Computed values

half-Heusler ErPdSb; PBE0; bulk modulus B_0: 100 GPa
ClNbO8Pb2Se2 [P21, monoclinic]; r2SCAN0; unit cell dimension a: 8.665 Å; lattice constant b: 5.403 Å; c: 10.762 Å; lattice angle β: 112.56 degrees
Ba3Tb2P4S16 [Pbcn]; rev-vdW-DF2; unit cell dimension a: 19.058 Å; lattice constant b: 10.246 Å; c: 12.610 Å [observed: a = 19.113, b = 10.261, c = 12.616 Å (293 K, diffraction, on the paper's own axes)]
In2Te3 (diindium tritelluride) [Imm2, orthorhombic]; B3LYP; calculated band gap: 1.13 eV [observed: In2Te3 (sphalerite, high-temperature, F-43m): band gap = 1.0 eV (298 K, approximate)]
skutterudite CeP12Ru4; revPBE; spin moment at the Ce site: 0.00 Bohr magnetons
B11Ba4FO20 [Cmc21, orthorhombic], with r2SCAN cell and atomic positions; G₀W₀@r2SCAN, plus r2SCAN's shift by spin-orbit coupling; calculated band gap: 8.02 eV
hcp cadmium metal; r2SCAN0; atomic volume: 21.7 Å³/atom [observed: volume = 21.59 Å³/atom (diffraction)]
Rb2CuCl4 [Cmce]; r2SCAN+D4; atomic volume: 28.1 Å³/atom [observed: volume = 28.70 Å³/atom (diffraction)]
rock-salt HfN [Fm-3m]; HSE; formation energy per atom: -1.77 eV per atom [observed: formation enthalpy = -373.6 kJ/mol (298 K, Kubaschewski thermochemical tables)]
N8Si5Sr2 [Pmn21, orthorhombic]; vdW-DF2; formation energy per atom: -1.15 eV per atom
B2 RuGa [Pm-3m]; rev-vdW-DF2; atomic volume: 13.7 Å³/atom [observed: volume = 13.64 Å³/atom (diffraction)]
orthorhombic LaGaO3 [Pnma]; optB86b-vdW, under hydrostatic pressure; bulk modulus B_0: 165 GPa [observed: bulk modulus = 165 GPa (second-order Birch-Murnaghan fit to published V-P data)]
NbI5 (niobium(V) iodide) [P-1, triclinic]; GGA-PBE; unit cell dimension a: 7.638 Å; lattice constant b: 8.145 Å; c: 10.781 Å; α: 109.57 degrees; lattice angle β: 91.14 degrees; unit-cell parameter γ: 115.73 degrees [observed: a = 7.591, b = 10.322, c = 6.977 Å (X-ray diffraction, on the paper's own axes)]
GdRh2Si2 [I4/mmm, tetragonal]; LAK; longitudinal sound speed: 5.88 km s⁻¹; speed of sound (shear): 3.44 km s⁻¹; Debye characteristic temperature: 442 K
Sr2PbO4-type cadmium orthostannate; GGA-PBE; unit cell dimension a: 5.644 Å; lattice constant b: 10.107 Å; c: 3.240 Å [observed: a = 5.546, b = 9.888, c = 3.193 Å (diffraction, on the paper's own axes)]
AgHf [P4/nmm, tetragonal]; r²SCAN; unit cell dimension a: 3.422 Å; c: 6.587 Å